MoTi [Cmmm] by DFT-r2SCAN -> density of states at the Fermi level 1.141 states/eV per atom, mean Fermi velocity 4.509 10⁵ m/s
Ni2PtMn [C2/m] by DFT-PBE -> density of states within about 0.2 eV of the Fermi level 1.146 states/eV per atom, mean Fermi velocity 2.531 10⁵ m/s, spin polarisation near the Fermi level -47.37 %, largest spin moment on one atom 3.304 μB
NbTaO5 [Pmc2_1] by AM05 (remark: doubtful) -> mean electron mass 0.72 m_e
TiHfSe2Te2, two-dimensional (2D) nanosheet, ΔL/L0 = +2.4% along the in-plane direction orthogonal to a shortest lattice vector, other dimensions clamped by PET-OMat-S (machine-learned potential) -> energy relative to the unstrained cell 3.655 meV/atom, uniaxial stress, positive in tension 1.190 N/m
ZrSn3S8, sheet, -0.75% uniaxial strain in its plane, at right angles to a shortest lattice vector by PBE0@PBE -> computed smallest direct gap 2.826 eV
Ge2In2STe4 [Cm] by DFT-r2SCAN (remark: doubtful: the result may have an error that comes from the set-up or the analysis) -> mean distance from the In site to its first shell of neighbours 2.949 Å
tetragonal barium metatitanate [P4mm] by DFT-PBEsol -> mean electron mass 0.63 m_e; vs experimental value: electron mass 6.5 m_e
ScN [P63mc], on the lattice of GaN by DFT (LDA) -> elastic constant C11 354.4 GPa, elastic constant C12 314.4 GPa, elastic constant C13 330.0 GPa, elastic constant C33 259.7 GPa, elastic constant C44 30.03 GPa
MoInCsS4 [F-43m] by PET-OMat-S (machine-learned potential) -> volume 58 Å³/atom
Ag2Cl [P-3m1] by DFT (LDA) -> density 7.954 g/cm³, mean distance to the nearest neighbour 2.687 Å, lattice constant a 3.193 Å, lattice constant c 5.939 Å, mean distance from the Cl site to its 6 nearest neighbours 2.687 Å
AlZn2Hf [P4/mmm], constrained to the HfZn2Ga lattice by PET-OMat-S (machine-learned potential) -> shear modulus (Hill average) 59.14 GPa, Young's modulus (Hill average) 149.0 GPa, elastic constant C11 164.0 GPa, elastic constant C12 91.44 GPa, elastic constant C13 64.09 GPa, elastic constant C33 166.3 GPa
InGa3Al4N8 [Cm] by DFT-r2SCAN -> energy of formation -1.1 eV/atom
Hf5SiN8 [F-43m] by DFT-PBE -> hole mass (harmonic mean over directions) 0.721 m_e, shear modulus (Hill average) 107.0 GPa, Young's modulus (Hill average) 277.0 GPa, elastic constant C12 154.3 GPa, elastic constant C44 109.1 GPa
GaFeO2Cl2, two-dimensional (2D) nanosheet by rSCAN (remark: doubtful) -> ionization energy 7.4 eV
ordered Hf0.6Zr0.4C [R-3m] by PW91 -> density of states within about 0.2 eV of the Fermi level 0.145 states/eV per atom
wurtzite GaP [P63mc] by DFT-PBE (remark: without LO-TO splitting) -> top optical phonon 354 cm-1; vs experimental value: GaP (F-43m): highest zone-centre phonon 364.2 cm⁻¹ (far-infrared ellipsometry)